Computed values

Crystal, Symmetry, System, Method, Remark, Result, experiment
CsKH2S2, Pm, -1% biaxial strain in the (100) plane, DFT (PBEsol), -, E_strain 0.417 meV per atom; mean in-plane stress σ_∥ (positive = tensile) -0.231 GPa, -
CaNi2As2, I4/mmm, -, r2SCAN meta-GGA, -, phonon-limited basal-plane resistivity at 300 K 30.96 uOhm cm; phonon-induced electrical resistivity in the c direction at 300 K 16.12 uOhm cm; electron-phonon coupling constant λ 0.469; 300 K electron mean free path 5.647 nm, -
LaGa6, P4/mmm, -, PET-MAD-S 1.6 (machine-learned potential), without LO-TO splitting, highest optical phonon frequency at Γ 259 cm⁻¹, -
TaN, P-62m, -, HSE06 hybrid DFT, -, cell volume per atom 11.3 Å³ per atom, volume = 11.34 Å³/atom (diffraction)
B2NP, Pmn21, -, r2SCAN meta-GGA, -, cell volume per atom 8.6 Å³ per atom, -
Sc6Tl2InS3, C2/m, -, r2SCAN meta-GGA, -, cell volume per atom 21.0 Å³ per atom, -
AgInTe2, I-42d, -, r2SCAN meta-GGA, -, G_VRH 14.31 GPa; E_Hill 38.73 GPa; second-order elastic constant C11 56.52 GPa; second-order elastic constant C12 38.91 GPa; second-order elastic constant C13 37.98 GPa, -
In4Ga3AlP8, P-4m2, -, r2SCAN meta-GGA, -, mass density 4.272 g/cm3; mean nearest-neighbour (NN) spacing 2.426 Å; lattice constant a 4.008 Å; c-axis length 22.83 Å; mean distance between the phosphorus site and the 4 closest atoms 2.462 Å, -
RbTlI2, R3m, -, DFT (PBEsol), -, electron band mass 0.35 m_e, -
VZn2, P6/mmm, -, PBEsol+SOC, not the ground state; doubtful, average DOS within approximately ±0.2 eV of the Fermi level 0.838 states/eV per atom, -
MgSc2Au, P4/mmm, -, r2SCAN meta-GGA, -, heat of formation -0.48 eV per atom, -
Hf3AgGa2, P4/mmm, -, rev-vdW-DF2, doubtful: it includes the strain energy of another functional's geometry, heat of formation -0.29 eV per atom, -